{"compound": "C2H2Cl4", "space_group": "P2_1/c", "method": "HSE06+D3", "calculated minimum direct band gap [eV]": 7.021}
{"compound": "TiZrSiGe", "space_group": "Pmmm", "method": "MACE-MPA-0 (machine-learned potential)", "average volume per atom [A^3/atom]": 17.2}
{"compound": "Ni2Y", "space_group": "Fd-3m", "method": "GGA-PBEsol", "remark": "without LO-TO splitting", "highest phonon wavenumber at q = 0 (without LO–TO splitting) [cm^-1]": 265}
{"compound": "Pb3Si3N8", "space_group": "P-6", "system": "-0.8% (0001) biaxial strain", "method": "HSE", "calculated minimum direct band gap [eV]": 1.401, "strain-induced change in total energy [meV/atom]": 1.564, "average of the two in-plane principal stresses (tension taken as positive) [GPa]": -2.066}
{"compound": "Rh4VTi3", "space_group": "I4/mmm", "method": "GGA-PBEsol", "average volume per atom [A^3/atom]": 14.2}
{"compound": "PtBaO3", "space_group": "Cmcm", "method": "r²SCAN", "polycrystalline transverse sound velocity [km s⁻¹]": 2.667, "elastic Debye temperature θD [K]": 370.7}
{"compound": "Ga5Y4Ge", "space_group": "C2/m", "system": "in the Y4Si5Ge lattice", "method": "r²SCAN", "average nearest-neighbor distance ⟨dNN⟩ [angstrom]": 2.730, "d_avg (Ga site to first-shell neighbours) [angstrom]": 2.837}
{"compound": "BiSn4Au5", "space_group": "P3m1", "method": "PET-OMAD-S (machine-learned potential)", "C11 [GPa]": 75.14, "C12 [GPa]": 75.72, "C13 [GPa]": 64.74, "C33 [GPa]": 85.33, "C44 [GPa]": 6.72}
{"compound": "NbZn2Co", "space_group": "P4/mmm", "method": "PBEsol+DMFT", "maximum PM-phase persistent d-shell moment [Bohr magnetons]": 0.318, "largest unscreened (instantaneous) d-shell local moment [Bohr magnetons]": 1.782, "m*/m_band": 1.350}
{"compound": "P", "space_group": "R-3m", "system": "under an applied pressure of 2 GPa", "method": "DFT-LDA", "average volume per atom [A^3/atom]": 19.3, "experiment": "P (Cmce) at ambient pressure: volume = 19.03 Å³/atom (293 K, diffraction)"}
{"compound": "Sn3Te", "space_group": "P4/mmm", "method": "GGA-PBEsol", "optical reflectance for 589 nm light [%]": 82.86, "real refractive index (589 nm)": 1.795, "extinction coefficient κ (λ = 589 nm)": 5.838, "real refractive index (193 nm)": 0.816, "extinction coefficient κ (λ = 193 nm)": 2.229}
{"compound": "Ga2SiO5", "space_group": "Cmcm", "method": "SevenNet-l3i5 (machine-learned potential)", "average volume per atom [A^3/atom]": 10.4}
{"compound": "TcMnF6", "space_group": "Fm-3m", "system": "ferromagnetically ordered", "method": "r²SCAN0", "maximum local spin moment [Bohr magnetons]": 4.674}
{"compound": "InScS2", "space_group": "R3m", "system": "under an applied pressure of 3 GPa", "method": "vdW-DF2", "average volume per atom [A^3/atom]": 23.5}
{"compound": "BiSb3Te6", "space_group": "C2/m", "system": "C2/m ordered phase, 37% dissimilar pairs", "method": "GGA-PBEsol", "remark": "doubtful: the k-mesh, or the interpolation on it, may be too coarse", "unit cell dimension a [angstrom]": 7.334, "b-axis lattice constant [angstrom]": 23.01, "lattice parameter c [angstrom]": 7.895, "lattice parameter β (conventional cell) [deg]": 111.3}
{"compound": "Zr3SnS4Se4", "space_group": "P3m1", "method": "HSE06+D3(BJ)", "remark": "doubtful", "calculated VBM–CBM gap [eV]": 0.26}